Simulation summary

When InAgO in C2/m is calculated with DFT-PBE, the volume is 20.5 Å³ per atom.
We ran SevenNet-0 (machine-learned potential) on the yttrium aluminum selenide YAlSe3 in Imma and found that its volume is 24.0 Å³ per atom.
We ran DFT-PBE on niobium diarsenide in I4/mmm and found that its volume is 17.1 Å³ per atom. Experimentally, NbAs2 (C2/m) has a volume of 18.01 Å³/atom (295 K, diffraction).
When Ga2GeTe4 in I-4m2 is calculated with CHGNet 0.3.0 (machine-learned potential), the volume is 27.9 Å³ per atom.
When LaYBr3Cl3 in P-6 (+1.5% biaxial strain in the (0001) plane) is calculated with PET-MAD-S 1.6 (machine-learned potential), the volume is 27.9 Å³ per atom.
We ran DFT-PBE on palladium and found that its volume is 15.3 Å³ per atom. When Pd (Fm-3m) is measured, the volume is 14.71 Å³/atom (diffraction).
When calcite-type ScBO3 in R-3c (+2% biaxial strain in the (11-20) plane) is calculated with DFT-PBE, the volume is 10.6 Å³ per atom. In the lab, unstrained ScBO3 (R-3c) shows a volume of 9.93 Å³/atom (diffraction).
When CHfSnW in R3m is calculated with MACE-MPA-0 (machine-learned potential), the volume is 16.0 Å³ per atom.
We ran DFT-PBE on β-NbRu and found that its volume is 15.9 Å³ per atom. Measurements on it find a volume of 16.14 Å³/atom (diffraction).
We ran DFT-PBE on B1 iron(II) oxide (starting from the I4/mmm structure) and found that its volume is 10.0 Å³ per atom. In the lab, FeO (Fm-3m) shows a volume of 10.12 Å³/atom (298 K, diffraction).
When GeSi2Sn in R3m (-3.6% (0001) biaxial strain) is calculated with DFT-PBEsol, the volume is 22.7 Å³ per atom.
When the silver gold nitride AgAu2N in P4/mmm is calculated with DFT-PBEsol, the volume is 19.0 Å³ per atom.
We ran PBE+U on the copper manganese oxide Cu2MnO4 in Imma and found that its volume is 12.6 Å³ per atom.
We ran PET-OMAD-S+D3(BJ) (machine-learned potential) on the lead tin oxide PbSnO2 in P4/nmm (+1.6% (001) biaxial strain) and found that its volume is 17.6 Å³ per atom.
We ran MACE-MPA-0 (machine-learned potential) on the tantalum molybdenum platinum silicide TaMoPt4Si6 in Pm and found that its volume is 15.1 Å³ per atom.
We ran PET-OMAD-S (machine-learned potential) on the gallium yttrium nitride GaY3N4 in P3m1 and found that its volume is 15.8 Å³ per atom.
We ran MACE-MPA-0 (machine-learned potential) on the hafnium zirconium titanium oxide Hf2ZrTiO8 in Pm and found that its volume is 11.6 Å³ per atom.
When rock-salt TiN in Fm-3m (+2% biaxial strain in the (001) plane) is calculated with DFT (LDA), the volume is 9.4 Å³ per atom. As measured, unstrained TiN (Fm-3m) has a volume of 9.49 Å³/atom (diffraction).
We ran PET-OMat-S (machine-learned potential) on FMnSbSr in P4/nmm (+1.5% [001] uniaxial strain) (remark: doubtful: it relaxed to a cell whose proportions differ from the given one's by over 8%) and found that its volume is 24.0 Å³ per atom.
When Hg2SSe in R-3m is calculated with DFT-PBEsol, the volume is 21.7 Å³ per atom.
When BInP2 in P-4m2 is calculated with DFT-PBE, the volume is 18.1 Å³ per atom.
When AsCd2I in R-3m (+1% (10-10) biaxial strain) is calculated with DFT-PBEsol, the volume is 26.3 Å³ per atom.
We ran DFT (LDA) on the yttrium scandium nitride YSc4N5 in C2/m (+2% (001) biaxial strain) and found that its volume is 11.9 Å³ per atom.
When the Fe-Co-Ni compound Fe6Co5Ni in Pmmm is calculated with EAM (force field), the volume is 11.4 Å³ per atom.